First-principles data

Na1 Nb1 S2 in P6̄m2 / r2SCAN+D3(BJ) / electron effective mass 0.56 m_0
Ba1 Ca4 Sr4 in I4/mmm / DFT-PBEsol / lowest zone-center optical phonon frequency (negative if imaginary) 55.21 cm-1
ordered Ga₀.₂Al₀.₈N in Imm2 / DFT-r2SCAN / volumetric mass density 3.877 g cm⁻³ / average nearest-neighbor distance 1.893 angstrom / cell parameter a 3.108 angstrom / cell length b 15.54 angstrom / length of lattice vector c 4.392 angstrom / average nearest-neighbor distance at the 4-coordinate Ga site 1.949 angstrom
vacancy-ordered double perovskite rubidium hexabromopalladate(IV) / HSE06+D3(BJ) / formation energy -1.3 eV/atom
Hf3Ti5C4S2O2 in Pm / DFT-PBEsol / formation energy -1.5 eV/atom
Bi2 Sn1 Zr3 in Cmcm / HSEsol / mean density of states in a window of roughly ±0.4 eV centred on EF 0.593 states/eV per atom
Ga3 Pu1 in Pm3̄m / DFT-PBEsol / formation energy -0.5 eV/atom
wurtzite GaSb in P63mc / PET-MAD-S 1.6 (machine-learned potential) / V/N 29 Å³ per atom
LaCdGeI in R-3m / r2SCAN+D3(BJ) / volumetric mass density 5.965 g cm⁻³ / average nearest-neighbor distance 2.957 angstrom / cell parameter a 4.495 angstrom / length of lattice vector c 43.04 angstrom / average nearest-neighbor distance at the 4-coordinate Cd site 2.769 angstrom
C3H3N7O3 in P-1, +1.6% biaxial strain in the (100) plane / r2SCAN+D3(BJ) / V/N 11 Å³ per atom; vs measured: unstrained C3H3N7O3 (P-1): volume = 10.86 Å³/atom (150 K, diffraction)
C6H5ClN2 in P-1, at 6 GPa / r2SCAN+D3(BJ)-ATM / V/N 9 Å³ per atom; vs measured: C6H5ClN2 (P-1) at ambient pressure: volume = 12.61 Å³/atom (123 K, diffraction)
C₁₀H₂CuF₁₂O₄ in P1̄, at 4 GPa / DD-r2SCANH / max. atomic spin moment ms 0.797 μ_B
carbon bisulfide in P6₃/mmc / LAK / mean density of states in a window of roughly ±0.2 eV centred on EF 0.539 states/eV per atom
Sr2Pt3AuPb4 in P-4m2 / DFT-r2SCAN / mean density of states in a window of roughly ±0.2 eV centred on EF 0.465 states/eV per atom
In1 Mg3 N3 in P6₃/mmc / r2SCANh / theoretical band-gap energy 0.6 eV
Ba1 Br2 Hg1 O2 Pb1 in Cm / DFT (LDA) (remark: doubtful) / hole effective mass mh* harmonically averaged over directions 2.305 m_0
Ni1 Pd2 Sn1 in P4/mmm / DFT-PBEsol / mean density of states in a window of roughly ±0.2 eV centred on EF 0.467 states/eV per atom / average Fermi velocity 1.756 10⁵ m/s
C1 Mo1 O2 Sr1 in P4/mmm / PET-OMAD-S (machine-learned potential) (remark: without LO-TO splitting) / highest-frequency Γ mode without LO–TO splitting 615 cm-1
Ag2HgGeTe2S2 in C2 / DFT-PBEsol / theoretical band-gap energy 0.0 eV
S4 Ti1 W1 in P6̄m2 / r2SCAN+D3(BJ) / elastic modulus C33 54.24 GPa / elastic modulus C44 11.38 GPa / VRH Poisson's ratio 0.255
C4 F4 S3 in P1̄ / HSE06+D3(BJ) (remark: doubtful: the cell isn't fully relaxed) / electron effective mass 3.03 m_0
Fe1 Zn6 in Fm3̄m, +3% biaxial strain in the (111) plane, other dimensions held / DFT-PBEsol / average nearest-neighbor distance 2.617 angstrom / shortest Zn–X distance (X in the first shell) 2.617 angstrom / longest Zn–neighbour distance in the first coordination sphere 2.668 angstrom
Co1 Ni3 Pt2 Si6 in P4mm, -1% uniaxial strain along [110] / DFT-r2SCAN / cell parameter a 3.232 angstrom / length of lattice vector c 14.28 angstrom / volumetric mass density 8.838 g cm⁻³ / average nearest-neighbor distance 2.320 angstrom / shortest Co–X distance (X in the first shell) 2.224 angstrom / longest Co–neighbour distance in the first coordination sphere 2.461 angstrom
Gd3 In1 Mg2 in Cmmm / DFT-PBEsol / formation energy -0.3 eV/atom